We ran BLYP on LiCu3TiS4 (P-43m) and found that its mean atomic volume is 20 Å³/atom.

We ran BEEF-vdW on monoclinic CuF2 and found that its mean atomic volume is 13 Å³/atom. In the lab, it shows a volume of 11.57 Å³/atom (diffraction).

When tetragonal Na3PS4 (P-42_1c) is calculated with rev-vdW-DF2, the mean atomic volume is 21 Å³/atom. When Na3PS4 (P-421c) is measured, the volume is 21.44 Å³/atom (300 K, diffraction).

We ran optB88-vdW on V (Im-3m) and found that its mean atomic volume is 13 Å³/atom. Experiment gives it a volume of 13.88 Å³/atom (diffraction).

We ran OFR2 on TlPbI3 (Cmcm) and found that its mean atomic volume is 40 Å³/atom. As measured, it has a volume of 40.81 Å³/atom (diffraction).

When lacunar spinel GaNb4S8 is calculated with OFR2, the mean atomic volume is 19 Å³/atom. As measured, GaNb4S8 (F-43m) has a volume of 19.14 Å³/atom (293 K, diffraction).

We ran vdW-DF2 on monoclinic Li2CO3 and found that its mean atomic volume is 10 Å³/atom. When Li2CO3 (C2/c) is measured, the volume is 9.73 Å³/atom (diffraction).

When monoclinic Al2Mo3O12 is calculated with RPBE, the mean atomic volume is 16 Å³/atom.